First-principles data

Within PBE, a cobalt substitutional on palladium in platinum palladium silicide Pt₅PdSi₃ [C2, no. 5] (1/4 substitution) is found to have a lattice parameter along the a axis of 12.73 angstrom, a lattice constant b of 5.623 angstrom, a cell length c of 4.083 angstrom, a ⟨d⟩ from the doped site to its 10 NNs of 2.655 angstrom and a relative change in volume per atom of -1.037 %.
Within PBEsol, the hafnium zirconium nitride Hf₄ZrN₅ [R3̄m, no. 166] is found to have a lattice parameter along the a axis of 3.180 angstrom and a cell length c of 39.12 angstrom.
Within PBE, an oxygen substitutional on nitrogen (next to 4 In and 2 Sc) in scandium indium nitride Sc₃In₂N₅ [C2/m, no. 12] (1/15 substitution) is found to have a lattice parameter along the a axis of 10.79 angstrom, a lattice constant b of 3.259 angstrom, a cell length c of 7.947 angstrom, a ⟨d⟩ from the doped site to its 6 NNs of 2.366 angstrom and a relative change in volume per atom of 0.071 %.
Within PBEsol, the iron cobalt silicide FeCoSi₄ [R3̄m, no. 166] is found to have a lattice parameter along the a axis of 3.766 angstrom, a cell length c of 18.46 angstrom, a ρ of 4.988 g/cm³, an average distance from each atom to its closest neighbor of 2.306 angstrom and a closest atom–atom distance of 2.306 angstrom.
the zirconium tantalum carbide ZrTa₂C₃ [C2/m, no. 12] was studied in PBE, where its lattice parameter along the a axis equals 5.566 angstrom, its lattice constant b equals 9.639 angstrom, its cell length c equals 5.576 angstrom and its β (conventional cell) equals 109.5 degrees.
PtSe₂Te₂Ti [P3m1, no. 156] was studied in PBE+D3(BJ), where its lattice parameter along the a axis equals 3.782 angstrom, its cell length c equals 11.11 angstrom, its ρ equals 7.912 g/cm³, its average distance from each atom to its closest neighbor equals 2.611 angstrom and its mean interlayer spacing ⟨d⟩ equals 11.11 angstrom.
the beryllium yttrium tantalum silicide Be₂YTaSi₂ [P3̄m1, no. 164] was studied in PBEsol, where its lattice parameter along the a axis equals 3.709 angstrom and its cell length c equals 7.305 angstrom.
Within PBEsol, the hafnium germanide Hf₃Ge₂ [P4/mbm, no. 127] is found to have a lattice parameter along the a axis of 7.098 angstrom and a cell length c of 3.655 angstrom. As measured, it has a = 7.06, c = 3.72 Å (U3Si2 type).
Within PBEsol, CoCO₃ (cobalt carbonate) [R3̄c, no. 167] (remark: not the ground state) is found to have a lattice parameter along the a axis of 4.621 angstrom and a cell length c of 14.59 angstrom. In experiments on it, a = 4.66, c = 14.979 Å (calcite structure, powder, 300 K, energy-dispersive XRD).
A nitrogen substitutional on oxygen (site 1 of 2) in TiSiO₄ (titanium orthosilicate) [C2, no. 5] (biaxially strained by +0.5% in the (110) plane ({100} in cubic notation), 25% replaced by nitrogen) was studied in PBE, where its lattice parameter along the a axis equals 8.149 angstrom, its lattice constant b equals 7.990 angstrom, its cell length c equals 5.712 angstrom, its ⟨d⟩ from the doped site to its 2 NNs equals 1.783 angstrom and its relative change in volume per atom equals 3.257 %.
A magnesium substitutional on aluminum (site 1 of 2) in Al₂B₂GaN₅ [Cm, no. 8] (25% Mg doping) was studied in PBEsol, where its lattice parameter along the a axis equals 15.14 angstrom, its lattice constant b equals 2.842 angstrom, its cell length c equals 4.247 angstrom, its ⟨d⟩ from the doped site to its 4 NNs equals 2.000 angstrom and its relative change in volume per atom equals 1.633 %.
Within PBEsol, As substituting for Ge in WMoGeSi3 [Cm] (16.7% As) is found to have a lattice parameter along the a axis of 8.548 angstrom, a lattice constant b of 3.224 angstrom, a cell length c of 6.462 angstrom, a ⟨d⟩ from the doped site to its 10 NNs of 2.659 angstrom and a relative change in volume per atom of 0.161 %.
NbMo intermetallic [P2/m, no. 10] was studied in PBEsol, where its lattice parameter along the a axis equals 2.785 angstrom, its lattice constant b equals 4.501 angstrom, its cell length c equals 7.792 angstrom, its ρ equals 9.633 g/cm³, its average distance from each atom to its closest neighbor equals 2.695 angstrom and its β (conventional cell) equals 90.23 degrees.
S₇SeSn₄ [Cm, no. 8] was studied in PBE+D3(BJ), where its lattice parameter along the a axis equals 13.30 angstrom, its lattice constant b equals 3.690 angstrom, its cell length c equals 12.77 angstrom, its ρ equals 4.696 g/cm³, its average distance from each atom to its closest neighbor equals 2.590 angstrom and its β (conventional cell) equals 118.6 degrees.
Within PBE, an iron substitutional on manganese (site 1 of 2) in yttrium manganese oxide YMn₂O₄ [C2/c, no. 15] (12.5% Fe doping) (remark: not the ground state) is found to have a lattice parameter along the a axis of 8.914 angstrom, a lattice constant b of 8.673 angstrom, a cell length c of 6.356 angstrom, a ⟨d⟩ from the doped site to its 4 NNs of 2.022 angstrom and a relative change in volume per atom of -0.574 %.
As₁₀Ga₁₅Ge₂Sb₃ [Cm, no. 8] (small pair separation) was studied in LDA, where its lattice parameter along the a axis equals 7.017 angstrom, its lattice constant b equals 12.17 angstrom, its cell length c equals 16.54 angstrom and its shortest Ge···Ge pair distance d_min equals 3.896 angstrom.